Calculated properties

crystal	symmetry	system	method	remark	result	lab value
Ge<sub>3</sub>LaMg<sub>4</sub>	#123	using the SrMg<sub>4</sub>Ge<sub>3</sub> cell parameters	LDA	-	mean density of states in a window of roughly ±0.2 eV centred on E<sub>F</sub> 0.325 states/eV per atom	-
Al<sub>2</sub>Rh	#63	-	HSE06	-	heat of formation -0.93 eV/atom	-
NbS<sub>5</sub>V	#11	-	rVV10	-	heat of formation -0.77 eV/atom	-
O<sub>8</sub>Sr<sub>6</sub>Zr	#225	2 GPa	PET-OMat-S+D3(BJ) (machine-learned potential)	-	directionally averaged lattice thermal conductivity κ<sub>L</sub> at 300 K 5.972 W m⁻¹ K⁻¹; mean phonon thermal conductivity κ<sub>ph</sub> at 300 K, excluding phonon-isotope scattering 5.992 W m⁻¹ K⁻¹	-
In7Sn2	P-31m	+1.6% biaxial strain in the (11-20) plane	AM05	-	calculated band gap 0.00 eV	-
CaCu<sub>2</sub>GeTe<sub>4</sub>	#121	(100) in-plane biaxial strain of -2.4%, no out-of-plane cell relaxation	LDA	-	total energy per atom referenced to zero strain 11.01 meV/atom; average in-plane stress (σ<sub>xx</sub> + σ<sub>yy</sub>)/2 (tensile > 0) -2.630 GPa	-
Cs2PbClI2Br3	Fmm2	-	r²SCAN	-	average distance from I to the nearest atom 2.912 Å	-
ordered Hf<sub>0.5</sub>Zr<sub>0.5</sub>RuBi	#115	-	SCAN+rVV10	-	volume 21.4 Å³/atom	-
ordered Sr<sub>0.5</sub>Ca<sub>1.5</sub>Ag<sub>3</sub>Ga	#160	-	PET-OMat-S (machine-learned potential)	-	heat of formation -0.33 eV/atom	-
AuHf<sub>3</sub>Pt<sub>2</sub>	#123	-	PBEsol	-	wavenumber of the lowest-lying optical phonon at the Brillouin zone centre (negative if imaginary) 43.07 cm⁻¹	-
SnSiO4	Cmmm	+3% biaxial strain in the (010) plane, other dimensions held	WC	-	total energy per atom referenced to zero strain 37.08 meV/atom; average in-plane stress (σ<sub>xx</sub> + σ<sub>yy</sub>)/2 (tensile > 0) 18.03 GPa	-
Cs<sub>3</sub>FO<sub>4</sub>Te	#215	(111) in-plane biaxial strain of +3%, no out-of-plane cell relaxation	HSE06	-	calculated E<sub>g</sub>^dir 4.987 eV	-
AlGaN<sub>3</sub>Sc	#156	uniaxial [1-100] strain of -1%	HSE06	-	calculated E<sub>g</sub>^dir 3.194 eV	-
AgCaInY	#216	-	LDA	doubtful: it includes the strain energy of another functional's geometry	heat of formation -0.43 eV/atom	-
γ-CuI	-	1 GPa	PET-OMAD-S (machine-learned potential)	without LO-TO splitting	top zone-centre optical mode 152 cm⁻¹	CuI (F-43m) at ambient pressure: highest zone-centre phonon = 133 cm⁻¹ (single crystal, 80 K, Raman)
AgCa<sub>2</sub>NRh	#123	-	PET-OMat-S (machine-learned potential)	-	volume 19.6 Å³/atom	-
SSe<sub>2</sub>Y<sub>2</sub>	#71	-	PBEsol	-	shear sound speed (polycrystalline) 2.391 km s⁻¹; Debye temperature from elastic constants 264.6 K	-
MgHg2Zn2Se5	I-4m2	-	DD-r2SCANH	-	calculated E<sub>g</sub>^dir 1.276 eV	-
Co<sub>2</sub>NiSi<sub>6</sub>	#164	-	rSCAN	-	volume 12.6 Å³/atom	-
AuCuPd<sub>2</sub>	#123	-	PBEsol+DMFT	-	largest screened d-shell local moment in the paramagnetic phase 0.043 Bohr magnetons; max. d-shell μ<sub>inst</sub> 0.620 Bohr magnetons; mass enhancement m*/m 1.055	-
BaCaPBr	R3m	-	PET-OMat-S+D3(BJ) (machine-learned potential)	-	compression modulus 33 GPa	-
Cu<sub>3</sub>Se<sub>3</sub>TaTe	#160	-	r²SCAN	-	electron effective mass m* 1.03 mₑ	-
CuAsSe	Pnma	-	PBEsol	-	mean density of states in a window of roughly ±0.4 eV centred on E<sub>F</sub> 0.159 states/eV per atom	-
ordered In<sub>0.2</sub>Al<sub>0.8</sub>P<sub>0.6</sub>As<sub>0.4</sub>	#119	-	r²SCAN	-	wavenumber of the lowest-lying optical phonon at the Brillouin zone centre (negative if imaginary) 59.42 cm⁻¹	-